DFT results

MoTe₂ (Pnnm) was studied in PBEsol, where its formation energy per atom equals -0.15 eV atom⁻¹. In experiments on MoTe2 (P21/m), the formation enthalpy is -84 kJ/mol (powder, 298.15 K, quoted from O'Hare and Hope).